Computed values

r2SCAN run on YFeSi in P4/nmm, no spin finished: incompressibility = 101 GPa
r2SCAN run on NaReN2 in P-6m2, #187 finished: incompressibility = 197 GPa
PBE run on Ti3HC2O2 in P-3m1, #164 finished: incompressibility = 221 GPa
r2SCAN run on ThPtSi in I4_1md, #109 finished: incompressibility = 148 GPa
r2SCAN run on Li3Eu3Pb2Bi in P-6m2, #187 finished: incompressibility = 32 GPa
r2SCAN+rVV10 run on beta-B2O3 in Cmc2_1, #36 finished: incompressibility = 174 GPa [lab value: bulk modulus 169 GPa (powder, synchrotron X-ray diffraction in a diamond anvil cell)]
r2SCAN run on YCo2S in P4mm, #99, nonmagnetic calculation finished: incompressibility = 126 GPa
r2SCAN+rVV10 run on GdMgAg2 in Fm-3m, #225 finished: incompressibility = 72 GPa
r2SCAN run on Ir2GeSi in P2_1/m, #11 finished: incompressibility = 200 GPa
r2SCAN run on ZrCu4Zn in F-43m finished: incompressibility = 148 GPa
r2SCAN run on TiIrPt2 in P4/mmm, #123 finished: incompressibility = 282 GPa
r2SCAN+rVV10 run on Tl2HgSe4 in I-4, #82 finished: incompressibility = 31 GPa
r2SCAN+rVV10 run on KBaBi in P6_3/mmc, #194 finished: incompressibility = 23 GPa
r2SCAN run on KTa(BO3)2 in R-3c, #167 finished: incompressibility = 59 GPa
r2SCAN+rVV10 run on KNaAu2O4 in Amm2, #38 finished: incompressibility = 68 GPa
r2SCAN run on RhIr3S6 in R3, #146 finished: incompressibility = 173 GPa
r2SCAN+rVV10 run on CaHgSi in P6_3/mmc, #194 finished: incompressibility = 59 GPa
PBE run on Ni2AlSi in Pmc21 finished: incompressibility = 147 GPa
PBE run on MoB-type WB finished: incompressibility = 343 GPa [lab value: bulk modulus 381 GPa (powder, radial X-ray diffraction in a diamond anvil cell to 36 GPa)]
r2SCAN run on NaReGe4 in I4/mcm finished: incompressibility = 55 GPa
r2SCAN+rVV10 run on LaZnPO in P4/nmm, #129 finished: incompressibility = 83 GPa
r2SCAN run on Y2Rh3Ir3B in R3m, #160 finished: incompressibility = 213 GPa
r2SCAN run on NiPt5Ga2 in I4/mmm, #139 finished: incompressibility = 231 GPa
r2SCAN run on Ba2LaNbO6 in Fm-3m finished: incompressibility = 133 GPa